{"compound": "RbC", "space_group": "P-62m", "method": "r2SCAN+D4", "volume [Å³ per atom]": 27}
{"compound": "Au3Nb", "space_group": "P4/mmm", "method": "r2SCAN+rVV10", "volume [Å³ per atom]": 17}
{"compound": "Ir2BaO6", "space_group": "P-31m", "method": "PBEsol", "volume [Å³ per atom]": 15}
{"compound": "Sn2ScLiO6", "space_group": "R3", "system": "+2.4% uniaxial strain along [0001]", "method": "LDA", "volume [Å³ per atom]": 11}
{"compound": "GaBa2SbO6", "space_group": "Fm-3m", "method": "HISS+SOC", "volume [Å³ per atom]": 13}
{"compound": "Sn2Ag", "space_group": "Fm-3m", "system": "-0.8% biaxial strain in the (111) plane", "method": "MS-B86bl", "volume [Å³ per atom]": 25}
{"compound": "PbAtI", "space_group": "Cm", "method": "LDA", "volume [Å³ per atom]": 40}
{"compound": "MnSe", "space_group": "R-3m", "method": "PBEsol", "volume [Å³ per atom]": 19, "experiment": "MnSe (P63mc): volume 24.70 Å³/atom (diffraction)"}
{"compound": "Al2Au2MgBa", "space_group": "P-3m1", "method": "HISS+SOC", "volume [Å³ per atom]": 23}
{"compound": "PbTe", "space_group": "P6_3/mmc", "method": "PBEsol", "volume [Å³ per atom]": 34, "experiment": "PbTe (Fm-3m): volume 33.36 Å³/atom (120 K, diffraction)"}
{"compound": "PtTiS2Se2", "space_group": "P3m1", "system": "-1% uniaxial strain along [1-100]", "method": "rVV10", "volume [Å³ per atom]": 21}
{"compound": "AlGaHf", "space_group": "Pmma", "method": "r2SCAN+SOC", "volume [Å³ per atom]": 17}